Calculations on Mg<sub>2</sub>Se<sub>2</sub>Te<sub>3</sub>Zn<sub>3</sub> (space group #160) with PET-MAD-S 1.6 (machine-learned potential) (remark: without LO-TO splitting) yield an ω<sub>max</sub>(Γ) of 305 cm⁻¹.
With GGA-PBEsol, we obtain for BaRh<sub>2</sub>Sn (space group #166) (+0.75% uniaxial deformation along [0001]) (remark: without LO-TO splitting) an ω<sub>max</sub>(Γ) of 218 cm⁻¹.
Calculations on Bi<sub>2</sub>In<sub>2</sub>S (space group #166) with SevenNet-l3i5 (machine-learned potential) (remark: doubtful: it relaxed to a cell whose proportions differ from the given one's by over 8%; without LO-TO splitting) yield an ω<sub>max</sub>(Γ) of 152 cm⁻¹.
With HSE, we obtain for GeMoY (space group #129) (remark: doubtful; without LO-TO splitting) an ω<sub>max</sub>(Γ) of 264 cm⁻¹.
Calculations on CdNaO<sub>2</sub>Tl (space group #12) with MACE-MPA-0 (machine-learned potential) (remark: without LO-TO splitting) yield an ω<sub>max</sub>(Γ) of 467 cm⁻¹.
Calculations on B7N4P3 (space group I-4m2) with GFN1-xTB (tight binding) (remark: without LO-TO splitting) yield an ω<sub>max</sub>(Γ) of 1015 cm⁻¹.
With GGA-PBEsol, we obtain for Al<sub>2</sub>LaRh<sub>3</sub> (space group #191) (remark: without LO-TO splitting) an ω<sub>max</sub>(Γ) of 395 cm⁻¹.
Calculations on CGa<sub>2</sub>Ni<sub>2</sub>Y (space group #123) with HSE (remark: without LO-TO splitting) yield an ω<sub>max</sub>(Γ) of 408 cm⁻¹.
With PET-OMat-S (machine-learned potential), we obtain for MoP<sub>2</sub> (space group #12) (under biaxial strain of +3% in the (001) plane, other dimensions fixed) (remark: without LO-TO splitting) an ω<sub>max</sub>(Γ) of 402 cm⁻¹.
With r²SCAN, we obtain for O<sub>2</sub>PdRh (space group #166) (-1% uniaxial deformation along [11-20]) (remark: without LO-TO splitting) an ω<sub>max</sub>(Γ) of 676 cm⁻¹. In experiments on unstrained O2PdRh (delafossite, R-3m), the highest zone-centre phonon is 664 cm⁻¹ (A1g, highest of Raman-active modes only, Raman scattering).
Calculations on AlF<sub>6</sub>HgRb (space group #149) with r²SCAN (remark: without LO-TO splitting) yield an ω<sub>max</sub>(Γ) of 561 cm⁻¹.
Calculations on AuNi3 (space group Pm-3m) with PET-OMat-S (machine-learned potential) (remark: without LO-TO splitting) yield an ω<sub>max</sub>(Γ) of 244 cm⁻¹.
With HSE, we obtain for Co<sub>2</sub>GeMn (space group #225) (ε<sub>biax</sub> = -1.5% in the (001) plane) (remark: without LO-TO splitting) an ω<sub>max</sub>(Γ) of 286 cm⁻¹.
With GGA-PBEsol, we obtain for trigonal silver dicyanamide (AgC<sub>2</sub>N<sub>3</sub>) (+2% uniaxial deformation along [1-100]) (remark: without LO-TO splitting) an ω<sub>max</sub>(Γ) of 2375 cm⁻¹.
Calculations on Al<sub>3</sub>As<sub>3</sub>GaSb (space group #8) (ε<sub>biax</sub> = -1% in the (100) plane) with SevenNet-l3i5 (machine-learned potential) (remark: without LO-TO splitting) yield an ω<sub>max</sub>(Γ) of 336 cm⁻¹.
Calculations on Cd<sub>3</sub>Hg<sub>2</sub>S<sub>8</sub>Zn<sub>3</sub> (space group #156) (P = 4.5 GPa) with Stillinger-Weber (force field) (remark: without LO-TO splitting) yield an ω<sub>max</sub>(Γ) of 484 cm⁻¹.
Calculations on GeZr (space group #63) (at the lattice parameters of ZrSi) with LDA (remark: without LO-TO splitting) yield an ω<sub>max</sub>(Γ) of 288 cm⁻¹.
With r²SCAN, we obtain for MgO (under +4.5% shear between [001] and [110]) (remark: without LO-TO splitting) an ω<sub>max</sub>(Γ) of 399 cm⁻¹. In experiments on unstrained MgO (rocksalt, Fm-3m), the highest zone-centre phonon is 396 cm⁻¹ (single crystal, 300 K, infrared spectroscopic ellipsometry).
With rVV10, we obtain for HfS<sub>3</sub>SeZr (space group #6) (-2% uniaxial deformation along [001]) (remark: without LO-TO splitting) an ω<sub>max</sub>(Γ) of 309 cm⁻¹.
Calculations on orthorhombic CuO<sub>2</sub>Sr (under +1.2% shear between [010] and [001]) with PET-OMat-S (machine-learned potential) (remark: without LO-TO splitting) yield an ω<sub>max</sub>(Γ) of 554 cm⁻¹. As measured, unstrained CuO2Sr (Cmcm) has a highest zone-centre phonon of 580 cm⁻¹ (single crystal, polarized far-infrared reflectivity fit).
With r²SCAN, we obtain for P<sub>3</sub>Sr (space group #12) (remark: without LO-TO splitting) an ω<sub>max</sub>(Γ) of 455 cm⁻¹.
With r²SCAN, we obtain for CaF<sub>6</sub>Mn (space group #148) (-1.5% uniaxial deformation along [0001]) (remark: without LO-TO splitting) an ω<sub>max</sub>(Γ) of 632 cm⁻¹.
With GGA-PBEsol, we obtain for delta-Al<sub>3</sub>Ni<sub>2</sub> (space group #164) (remark: without LO-TO splitting) an ω<sub>max</sub>(Γ) of 385 cm⁻¹.
Calculations on alpha-O<sub>3</sub>SiSr (under biaxial strain of +3.6% in the (001) plane, other dimensions fixed) with r²SCAN (remark: without LO-TO splitting) yield an ω<sub>max</sub>(Γ) of 1115 cm⁻¹.